Q: What does vdW-DF3-opt2 give for the cesium copper iodide Cs₃Cu₂I₅ in Pnma, #62?
A: The volume is 40.9 Å³ per atom.
In experiments on it, the volume is 42.61 Å³/atom (diffraction).

Q: What does r2SCANh give for rock-salt TiN in Fm-3m?
A: The TO phonon at Γ is 536 cm⁻¹.

Q: What does OFR2 give for D022 TiAl₃ in I4/mmm, #139?
A: The formation energy is -0.41 eV per atom.
Experiment gives it a formation enthalpy of -142.3 kJ/mol, or -0.3687 eV/atom (γ).

Q: What does PBE give for Li₂In₂GeSe₆ in Cc, #9?
A: The lattice constant a is 12.982 Å, the lattice constant b is 7.619 Å, the lattice constant c is 12.896 Å and the cell angle β is 109.89 degrees.
Experimentally, it has a = 12.723, b = 7.453, c = 12.67 Å (single crystal, 296 K, single-crystal diffraction, on the paper's own axes).

Task: estimate the PBEsol result for zincospiroffite (Zn₂Te₃O₈).
Answer: formation energy -1.21 eV per atom
In experiments on Zn2Te3O8 (C2/c), the formation enthalpy is -1722 kJ/mol, or -1.373 eV/atom (powder, 298.15 K, acid-solution calorimetry in 5 N HCl).

Q: What does BEEF-vdW give for CaAl₂Si₂O₇(OH)₂·H₂O in Cmcm, #63?
A: The formation energy is -2.35 eV per atom.
Experimentally, CaAl2Si2O7(OH)2·H2O (Cmcm) has a formation enthalpy of -4879.1 kJ/mol for CaAl2Si2O7(OH)2(H2O), or -2.6615 eV/atom (lawsonite, single crystal).

Task: estimate the rVV10 result for Mg3Al2Si3O12 in Ia-3d.
Answer: isotropic shear modulus 83.6 GPa, isotropic Young's modulus 214 GPa, isotropic Poisson's ratio 0.278, elastic constant C11 274 GPa, elastic constant C12 103 GPa and elastic constant C13 103 GPa
In the lab, it shows a shear modulus of 89.6 GPa (pyrope, 298 K, Voigt-Reuss-Hill average), a Poisson's ratio of 0.27 (pyrope, 298 K), a C11 of 296 GPa (pyrope, single crystal, 298 K, adiabatic) and a C12 of 111.1 GPa (pyrope, garnet, single crystal, 298 K).

Q: What does PBE give for cubic Hf₃N₄?
A: The bulk modulus is 206 GPa.
Experiment gives Hf3N4 (I-43d) a bulk modulus of 227 GPa (powder, compression measurements).